At the PET-OMat-S (machine-learned potential) level, ZrNiH2 (Cmmm) shows a bulk modulus B_0 of 143 GPa. According to PBE, CoPdSi (F-43m) has a bulk modulus B_0 of 173 GPa. According to PET-OMAD-S (machine-learned potential), Hg4BeSeTe4 (R3m) has a bulk modulus B_0 of 45 GPa. At the EAM (force field) level, FeCoPdCu (Pmmm) (remark: doubtful: it relaxed to a cell whose proportions differ from the given one's by over 8%) shows a bulk modulus B_0 of 145 GPa. According to PET-OMat-S (machine-learned potential), WGeSi (Cm) has a bulk modulus B_0 of 188 GPa. At the PET-OMat-S (machine-learned potential) level, MnFe2Pt3 (P2/m) shows a bulk modulus B_0 of 178 GPa. At the MACE-MPA-0 (machine-learned potential) level, MnZn (Pm-3m) shows a bulk modulus B_0 of 103 GPa. According to PBEsol, CaMgS2 (R-3m) (on the lattice of SrMgS2) has a bulk modulus B_0 of 46 GPa. According to GFN1-xTB (tight binding), ordered InP0.5As0.5 (P3m1) has a bulk modulus B_0 of 60 GPa. Experiment gives YAlO3 (Pnma) a bulk modulus of 192 GPa (isothermal equation of state from diffraction to 8.8 GPa). According to PBEsol, YAlO3 (R-3c) (remark: doubtful: the cell is unstable against strain in DFT) has a bulk modulus B_0 of 201 GPa. At the GFN1-xTB (tight binding) level, SnSi5 (P3m1) shows a bulk modulus B_0 of 76 GPa. According to PET-OMat-S (machine-learned potential), Al4PN2Sb (Pmm2) has a bulk modulus B_0 of 104 GPa. At the PET-OMat-S (machine-learned potential) level, Ni3O2F4 (Pmn2_1) (remark: not the ground state) shows a bulk modulus B_0 of 95 GPa. According to r2SCAN, Ni3Au (Pm-3m) has a bulk modulus B_0 of 199 GPa. At the PBE level, IrCo2Al (P4/mmm) shows a bulk modulus B_0 of 200 GPa. According to PBE, L12 Fe3Ga (Pm-3m) has a bulk modulus B_0 of 171 GPa.